Calculated properties

[DFT-PBE] B2 LaMg (Pm-3m), ε_biax = -3% in the (001) plane, all other strains zero: average nearest-neighbour interatomic distance = 3.362 angstrom, minimum first-shell distance around Mg = 3.362 angstrom, d_max from Mg to its first coordination shell = 3.362 angstrom
[DFT-HSE06] Zn3CdS4 (P3m1), +2% biaxial strain parallel to (0001): theoretical minimum direct energy gap = 2.832 eV [measured: Cd0.25Zn0.75S (alloy, P63mc): band gap 3.2 eV (film, optical absorption)]
[DFT-PBEsol] Co6WNb (P-6m2): elastic stiffness c33 = 546.2 GPa, elastic stiffness c44 = 128.1 GPa
[DFT (LDA)] Ge2Sc2SeTe4 (Cm) (remark: doubtful): conduction-band effective mass = 0.60 m₀
[rSCAN] 2H-silicon carbide (P63mc) (remark: without LO-TO splitting): highest optical phonon frequency at Γ = 849 cm^-1 [measured: SiC (3C (zinc blende), F-43m): highest zone-centre phonon 797.5 cm⁻¹ (292 K, FTIR reflectance)]
[DFT-PBE] AlScN2 (P-3m1), [1-100], [0001] shear strain component = +1.8%: theoretical minimum direct energy gap = 1.333 eV
[PET-OMat-S (machine-learned potential)] antifluorite K2ReCl6 (Fm-3m): formation energy per atom = -1.47 eV per atom [measured: formation enthalpy -1.509 eV/atom (298 K)]
[DFT-r2SCAN] AlScYLaO6 (R3), ε_biax = +2.4% in the (10-10) plane, all other strains zero (remark: doubtful): directional harmonic mean hole mass ⟨1/mh*⟩⁻¹ = 1.761 m₀
[DFT-r2SCAN] ZnGaAlSe4 (I-4), at 0.5 GPa: static εr = 9.0
[GW (G₀W₀@PBE)] LiBr (P63/mmc): theoretical electronic band gap = 7.02 eV [measured: LiBr (rock salt, Fm-3m): band gap 7.6 eV (mostly low-temperature values)]
[DFT-PBE] Ta2O5 (Pmmn), -0.5% uniaxial strain along [001]: mean atomic volume = 14.1 Å³ per atom [measured: unstrained Ta2O5 (Pmmm): volume 12.73 Å³/atom (diffraction)]
[DFT-PBEsol] RuCoSi2 (P4mm): density of electronic states g(E) within roughly 0.2 eV on either side of the Fermi level = 0.614 states/eV per atom, Fermi-surface average of vF = 2.717 10⁵ m/s
[DFT-PBEsol] La2CH2 (I-4m2): ρ = 3.857 g/cm3, average nearest-neighbour interatomic distance = 2.389 angstrom, unit-cell parameter a = 4.191 angstrom, cell parameter along the c axis = 14.31 angstrom, avg. NN distance at the La site (5 neighbors) = 2.409 angstrom
[DFT (LDA)] MoTaS2Te2 (P-6m2), uniaxially strained by +0.8% along [0001]: density of electronic states g(E) within roughly 0.2 eV on either side of the Fermi level = 0.627 states/eV per atom, E_strain = 0.056 meV atom⁻¹, stress along the uniaxial loading direction (positive for tension) = 0.430 GPa
[DFT-PBEsol] Mo4Se7S, sheet (remark: doubtful): ionization potential (IP) = 5.34 eV
[PET-OMat-S (machine-learned potential)] Pd2Te2SeS (P3m1), P3m1 order with 25% unlike pairs (remark: doubtful: it includes the strain energy of another functional's geometry): formation energy per atom = -0.24 eV per atom
[HSE06@PBE] BiCdS2Cl (Pnma), -3% biaxial strain parallel to (100): theoretical minimum direct energy gap = 3.042 eV
[DFT-r2SCAN] HfSrTe6, free-standing 2D crystal, biaxially strained in plane by +1% (remark: doubtful): work function φ = 5.27 eV
[DFT-PBE] LiPd2Sn (Fm-3m): density of electronic states g(E) within roughly 0.2 eV on either side of the Fermi level = 0.393 states/eV per atom, Fermi-surface average of vF = 8.792 10⁵ m/s
[DFT-PBE] Hf2Si (dihafnium silicide) (R-3m) (remark: without LO-TO splitting): highest optical phonon frequency at Γ = 378 cm^-1
[DFT-PBEsol] CaBrCl (calcium bromide chloride) (P2/m), -1.2% biaxial strain parallel to (001): mean atomic volume = 29.7 Å³ per atom
[MACE-MPA-0 (machine-learned potential)] BiScO3 (bismuth scandate) (I4/mcm): min. optical phonon freq. at Γ (imag. as negative) = -200.5 cm^-1
[DFT-PBE] WTa2CN2 (Amm2), ε_biax = +2.4% in the (100) plane, all other strains zero: density of electronic states g(E) within roughly 0.2 eV on either side of the Fermi level = 0.060 states/eV per atom, E_strain = 31.11 meV atom⁻¹, average in-plane stress (tensile positive) = 18.16 GPa
[DFT-HSE06] cubic SrTiO3 (Pm-3m), +4.5% biaxial strain in the (001) plane: theoretical electronic band gap = 3.06 eV [measured: unstrained SrTiO3 (Pm-3m): band gap 3.2 eV (powder, photoelectrochemical photocurrent spectrum)]